Simulation summary

Within DFT-r2SCAN, ScZrV2As2 [I4mm] is found to have a volume of 16.5 Å³ per atom. MgZnHg4Se4Te2 [Cm] was studied in DFT-PBEsol, where its volume equals 29.0 Å³ per atom. Within r2SCAN+rVV10, MnV2 [I4/mmm] (-1.5% biaxial strain in the (110) plane) is found to have a volume of 11.9 Å³ per atom. Within HISS, InGa2BP4 [R3m] (+1% biaxial strain in the (0001) plane) is found to have a volume of 19.4 Å³ per atom. Within DFT-r2SCAN, InAl2GaPAs3 [Pm] is found to have a volume of 23.5 Å³ per atom. Within DFT-r2SCAN, SrGeF6 [Fm-3m] is found to have a volume of 18.7 Å³ per atom. HfSi [F-43m] was studied in DFT-PBEsol, where its volume equals 26.8 Å³ per atom. When HfSi (Pnma) is measured, the volume is 16.97 Å³/atom (diffraction). Within vdW-DF3-opt2, PbCs2F6 [P-3m1] is found to have a volume of 19.6 Å³ per atom. Ga3Zr4Si5 [Cm] was studied in DFT-HSE06, where its volume equals 17.2 Å³ per atom. Within r2SCAN+rVV10, In2SnTe4 [R-3m] is found to have a volume of 31.6 Å³ per atom. Ti3GeO8 [C2/m] was studied in rigid-ion Morse (force field), where its volume equals 10.2 Å³ per atom. Within DFT (LDA), BaPt4Zn [F-43m] is found to have a volume of 18.2 Å³ per atom.